## Cs2ZrF6 [Fm-3m]
PBEsol results
frequency of the highest optical mode at q = 0 neglecting LO–TO splitting: 568 cm⁻¹

## Ta4NiH5 [Imm2]
r2SCAN results
frequency of the highest optical mode at q = 0 neglecting LO–TO splitting: 1554 cm⁻¹
lowest optical phonon frequency: 38 cm⁻¹
in-phase vibration frequency of H and its periodic replicas: 1289 cm⁻¹

## SnBrCl [Pnma]
r2SCAN+rVV10 results
frequency of the highest optical mode at q = 0 neglecting LO–TO splitting: 222 cm⁻¹
position of the strongest Raman peak between 120 and 400 cm⁻¹: 204 cm⁻¹
differential Raman cross-section per unit volume of the most intense peak between 120 and 400 cm⁻¹: 705.0 10⁻⁹ per cm and steradian
total Raman dS/dΩ (non-LO modes, 120–400 cm⁻¹): 2027.0 10⁻⁹ per cm and steradian
Raman area ratio A_peak/A_total (strongest peak within 120–400 cm⁻¹ over full spectrum): 16 %

## InPS4 [I-4]
r2SCAN+rVV10 results
frequency of the highest optical mode at q = 0 neglecting LO–TO splitting: 550 cm⁻¹
position of the strongest Raman peak between 120 and 400 cm⁻¹: 273 cm⁻¹
differential Raman cross-section per unit volume of the most intense peak between 120 and 400 cm⁻¹: 2214.6 10⁻⁹ per cm and steradian
total Raman dS/dΩ (non-LO modes, 120–400 cm⁻¹): 3592.0 10⁻⁹ per cm and steradian
Raman area ratio A_peak/A_total (strongest peak within 120–400 cm⁻¹ over full spectrum): 47 %

## KSb(PO4)2 [R-3]
r2SCAN results
frequency of the highest optical mode at q = 0 neglecting LO–TO splitting: 1287 cm⁻¹
position of the strongest Raman peak between 120 and 400 cm⁻¹: 393 cm⁻¹
differential Raman cross-section per unit volume of the most intense peak between 120 and 400 cm⁻¹: 257.7 10⁻⁹ per cm and steradian
total Raman dS/dΩ (non-LO modes, 120–400 cm⁻¹): 337.4 10⁻⁹ per cm and steradian
Raman area ratio A_peak/A_total (strongest peak within 120–400 cm⁻¹ over full spectrum): 56 %

## tetragonal SiS2 [I-42d]
r2SCAN+rVV10 results
frequency of the highest optical mode at q = 0 neglecting LO–TO splitting: 550 cm⁻¹
position of the strongest Raman peak between 120 and 400 cm⁻¹: 322 cm⁻¹
differential Raman cross-section per unit volume of the most intense peak between 120 and 400 cm⁻¹: 973.7 10⁻⁹ per cm and steradian
total Raman dS/dΩ (non-LO modes, 120–400 cm⁻¹): 1455.8 10⁻⁹ per cm and steradian
Raman area ratio A_peak/A_total (strongest peak within 120–400 cm⁻¹ over full spectrum): 65 %
expt.: SiS2 (bulk chain structure of edge-sharing tetrahedra, Ibam): highest zone-centre phonon = 630 cm⁻¹ (Raman)

## LuTcB4 [Cmmm]
r2SCAN results
frequency of the highest optical mode at q = 0 neglecting LO–TO splitting: 930 cm⁻¹
lowest optical phonon frequency: 121 cm⁻¹
r.m.s. frequency √⟨ω²⟩ of the vibrational modes: 534 cm⁻¹

## LiHg2AlCl6 [P1]
r2SCAN+rVV10 results
frequency of the highest optical mode at q = 0 neglecting LO–TO splitting: 516 cm⁻¹
position of the strongest Raman peak between 120 and 400 cm⁻¹: 156 cm⁻¹
differential Raman cross-section per unit volume of the most intense peak between 120 and 400 cm⁻¹: 336.7 10⁻⁹ per cm and steradian
total Raman dS/dΩ (non-LO modes, 120–400 cm⁻¹): 1159.1 10⁻⁹ per cm and steradian
Raman area ratio A_peak/A_total (strongest peak within 120–400 cm⁻¹ over full spectrum): 21 %

## Na2LiAlH6 [Fm-3m]
r2SCAN results
frequency of the highest optical mode at q = 0 neglecting LO–TO splitting: 1702 cm⁻¹

## pyrochlore Lu2Ti2O7
r2SCAN results
frequency of the highest optical mode at q = 0 neglecting LO–TO splitting: 802 cm⁻¹
position of the strongest Raman peak between 120 and 400 cm⁻¹: 305 cm⁻¹
differential Raman cross-section per unit volume of the most intense peak between 120 and 400 cm⁻¹: 689.3 10⁻⁹ per cm and steradian
total Raman dS/dΩ (non-LO modes, 120–400 cm⁻¹): 826.8 10⁻⁹ per cm and steradian
Raman area ratio A_peak/A_total (strongest peak within 120–400 cm⁻¹ over full spectrum): 59 %

## ZnTi3N2 [P63/mmc]
r2SCAN results
frequency of the highest optical mode at q = 0 neglecting LO–TO splitting: 592 cm⁻¹
lowest optical phonon frequency: 67 cm⁻¹
r.m.s. frequency √⟨ω²⟩ of the vibrational modes: 363 cm⁻¹

## BaHg2Pb2 [I4/mmm]
r2SCAN results
frequency of the highest optical mode at q = 0 neglecting LO–TO splitting: 123 cm⁻¹
lowest optical phonon frequency: 15 cm⁻¹
in-phase vibration frequency of Ba and its periodic replicas: 51 cm⁻¹

## TiNb2B4C [R-3m]
r2SCAN results
frequency of the highest optical mode at q = 0 neglecting LO–TO splitting: 840 cm⁻¹
lowest optical phonon frequency: 163 cm⁻¹
r.m.s. frequency √⟨ω²⟩ of the vibrational modes: 508 cm⁻¹

## ordered Cs0.5Rb0.5C [Pnma]
r2SCAN results
frequency of the highest optical mode at q = 0 neglecting LO–TO splitting: 1864 cm⁻¹
differential Raman cross-section per unit volume of the most intense peak between 120 and 400 cm⁻¹: 139.2 10⁻⁹ per cm and steradian
total Raman dS/dΩ (non-LO modes, 120–400 cm⁻¹): 365.6 10⁻⁹ per cm and steradian
Raman area ratio A_peak/A_total (strongest peak within 120–400 cm⁻¹ over full spectrum): 22 %

## MgCN2 [R-3m]
r2SCAN results
frequency of the highest optical mode at q = 0 neglecting LO–TO splitting: 2140 cm⁻¹
position of the strongest Raman peak between 120 and 400 cm⁻¹: 260 cm⁻¹
differential Raman cross-section per unit volume of the most intense peak between 120 and 400 cm⁻¹: 89.4 10⁻⁹ per cm and steradian
total Raman dS/dΩ (non-LO modes, 120–400 cm⁻¹): 89.4 10⁻⁹ per cm and steradian
Raman area ratio A_peak/A_total (strongest peak within 120–400 cm⁻¹ over full spectrum): 30 %

## AlSbO4 [I-4]
r2SCAN+rVV10 results
frequency of the highest optical mode at q = 0 neglecting LO–TO splitting: 904 cm⁻¹
position of the strongest Raman peak between 120 and 400 cm⁻¹: 371 cm⁻¹
differential Raman cross-section per unit volume of the most intense peak between 120 and 400 cm⁻¹: 205.4 10⁻⁹ per cm and steradian
total Raman dS/dΩ (non-LO modes, 120–400 cm⁻¹): 288.5 10⁻⁹ per cm and steradian
Raman area ratio A_peak/A_total (strongest peak within 120–400 cm⁻¹ over full spectrum): 48 %

## ErRu2P2 [I4/mmm]
r2SCAN results
frequency of the highest optical mode at q = 0 neglecting LO–TO splitting: 443 cm⁻¹
lowest optical phonon frequency: 100 cm⁻¹
r.m.s. frequency √⟨ω²⟩ of the vibrational modes: 248 cm⁻¹

## MgGa2S4 [I-4]
r2SCAN+rVV10 results
frequency of the highest optical mode at q = 0 neglecting LO–TO splitting: 376 cm⁻¹
Raman shift of the most intense peak: 218 cm⁻¹
Raman scattering efficiency of the strongest peak above 50 cm⁻¹: 871.1 10⁻⁹ per cm and steradian
total Raman scattering efficiency above 50 cm⁻¹ (excluding LO modes): 1473.6 10⁻⁹ per cm and steradian
area of the strongest Raman peak normalized to the total area above 50 cm⁻¹ (LO phonons omitted): 59 %

## CuS2 [Pa-3]
r2SCAN results
frequency of the highest optical mode at q = 0 neglecting LO–TO splitting: 526 cm⁻¹
lowest optical phonon frequency: 103 cm⁻¹
r.m.s. frequency √⟨ω²⟩ of the vibrational modes: 247 cm⁻¹
expt.: highest zone-centre phonon = 512 cm⁻¹ (powder, Raman scattering in a diamond anvil cell)

## SrZn(CN2)2 [Cmcm]
r2SCAN results
frequency of the highest optical mode at q = 0 neglecting LO–TO splitting: 2247 cm⁻¹

## FeN [F-43m]
r2SCAN results
frequency of the highest optical mode at q = 0 neglecting LO–TO splitting: 527 cm⁻¹
lowest optical phonon frequency: 527 cm⁻¹
r.m.s. frequency √⟨ω²⟩ of the vibrational modes: 372 cm⁻¹

## PbZrO3 [R-3]
r2SCAN results
frequency of the highest optical mode at q = 0 neglecting LO–TO splitting: 654 cm⁻¹
position of the strongest Raman peak between 120 and 400 cm⁻¹: 304 cm⁻¹
differential Raman cross-section per unit volume of the most intense peak between 120 and 400 cm⁻¹: 175.3 10⁻⁹ per cm and steradian
total Raman dS/dΩ (non-LO modes, 120–400 cm⁻¹): 249.5 10⁻⁹ per cm and steradian
Raman area ratio A_peak/A_total (strongest peak within 120–400 cm⁻¹ over full spectrum): 12 %

## BiAlF6 [R-3]
r2SCAN+rVV10 results
frequency of the highest optical mode at q = 0 neglecting LO–TO splitting: 591 cm⁻¹
position of the strongest Raman peak between 120 and 400 cm⁻¹: 235 cm⁻¹
differential Raman cross-section per unit volume of the most intense peak between 120 and 400 cm⁻¹: 61.3 10⁻⁹ per cm and steradian
total Raman dS/dΩ (non-LO modes, 120–400 cm⁻¹): 104.4 10⁻⁹ per cm and steradian
Raman area ratio A_peak/A_total (strongest peak within 120–400 cm⁻¹ over full spectrum): 58 %

## InAlCl6 [C2]
r2SCAN+rVV10 results
frequency of the highest optical mode at q = 0 neglecting LO–TO splitting: 375 cm⁻¹
position of the strongest Raman peak between 120 and 400 cm⁻¹: 294 cm⁻¹
differential Raman cross-section per unit volume of the most intense peak between 120 and 400 cm⁻¹: 133.2 10⁻⁹ per cm and steradian
total Raman dS/dΩ (non-LO modes, 120–400 cm⁻¹): 340.8 10⁻⁹ per cm and steradian
Raman area ratio A_peak/A_total (strongest peak within 120–400 cm⁻¹ over full spectrum): 37 %